[vdW-DF-cx] C15 HfNi2 [Fd-3m], Pd substituting for Ni, 1 in 16: density of states within about 0.4 eV of the Fermi level = 0.764 states/eV per atom
[HSE03] orthorhombic GeSiO₄ [Cmmm, orthorhombic], (010) slab, 6.1 Å film: ionization energy = 9.1 eV
[SevenNet-0 (machine-learned potential)] triclinic Li₂Al₂SiGe₃O₁₂ [P1, triclinic]: bulk modulus = 114 GPa
[r²SCAN] cubic SrSi₂, (001) slab, 4.9 Å film: theoretical band gap = 0.0 eV; vs experiment: bulk SrSi2 (P4332): band gap 0.04 eV (polycrystal, electrical transport)
[PBEsol] GaAl2As3 [Imm2], Te substituting for As (next to 2 Al and 2 Ga), 1 in 15: lattice constant a = 4.044 Å, lattice constant b = 12.11 Å, lattice constant c = 5.689 Å, mean distance from the doped site to its 4 nearest neighbours = 2.699 Å, change in volume per atom = 1.613 %
[r²SCAN] AlB2-type ThAl₂: formation energy = -0.5 eV per atom; vs experiment: formation enthalpy -140 kJ/mol, or -0.485 eV/atom (298 K, direct synthesis calorimetry)
[PBEsol] RuNiAl2 [P4/mmm], (110) surface, 8.4 Å film: mean distance to the nearest neighbour = 2.478 Å, distance between the film's outermost nuclei = 6.307 Å, shortest distance between two atoms = 2.412 Å
[PBE+D4] cubic LiAuCuIn [F-43m, cubic], neutral antisite indium on the gold sublattice (In_Au), 32-atom cell, from the pure elements (remark: doubtful: it includes the strain energy of another functional's geometry): formation energy = 0.6 eV